PBE run on rutile niobium dioxide finished: mean atomic volume = 12.0 A^3/atom; vs expt.: NbO2 (I41/a): volume = 11.69 Å³/atom (diffraction)
PBEsol run on HfTiN₂ (C2/m) finished: mean atomic volume = 10.4 A^3/atom
PBEsol run on Nb₃RuCN₂ (I4mm), at 4 GPa finished: mean atomic volume = 11.5 A^3/atom
PET-MAD-S 1.6 (machine-learned potential) run on Sn (tin) (Fd-3m), at 8 GPa finished: mean atomic volume = 30.8 A^3/atom; vs expt.: Sn (Fd-3m) at ambient pressure: volume = 34.19 Å³/atom (diffraction)